CuPt-ordered In₀.₅Ga₀.₅As (space group R3m), +1.5% uniaxial strain along [0001] by GGA-PBEsol => cell volume per atom 25.8 Å^3/atom
MoSeTe (space group P3m1), at 2 GPa by r²SCAN+rVV10 => cell volume per atom 22.1 Å^3/atom
Mo₂Si₃C₅ (space group P3m1) by GGA-PBEsol => cell volume per atom 11.3 Å^3/atom
ordered Cd₀.₅Hg₀.₅Te (space group R3m) by r²SCAN => cell volume per atom 35.4 Å^3/atom
YSc₂InN₄ (space group R3̄m) by PET-MAD-S 1.6+D3(BJ) (machine-learned potential) => cell volume per atom 12.3 Å^3/atom
Li₂PdH₄ (space group I4/mmm), +3% biaxial strain in the (001) plane by GGA-PBEsol => cell volume per atom 9.7 Å^3/atom
ZrO₂ (zirconia) (space group Pbcn) by MACE-MPA-0 (machine-learned potential) => cell volume per atom 13.0 Å^3/atom; vs measured: ZrO2 (P21/c): volume = 11.73 Å³/atom (298 K, diffraction)
D022 tantalum trialuminide, -1% uniaxial strain along [001] by PET-OMat-S (machine-learned potential) => cell volume per atom 15.9 Å^3/atom; vs measured: unstrained TaAl3 (I4/mmm): volume = 15.75 Å³/atom (293 K, diffraction)
LiInNCl (space group R3m) by PET-OMat-S+D3(BJ) (machine-learned potential) => cell volume per atom 15.4 Å^3/atom
GeSi₂O₆ (space group C222) by LDA => cell volume per atom 14.2 Å^3/atom
Co2Ni3Si10 (space group Immm), +1.5% uniaxial strain along [100] by r²SCAN => cell volume per atom 12.7 Å^3/atom
In₂GaAlO₆ (space group P6̄m2) by GGA-PBE => cell volume per atom 11.6 Å^3/atom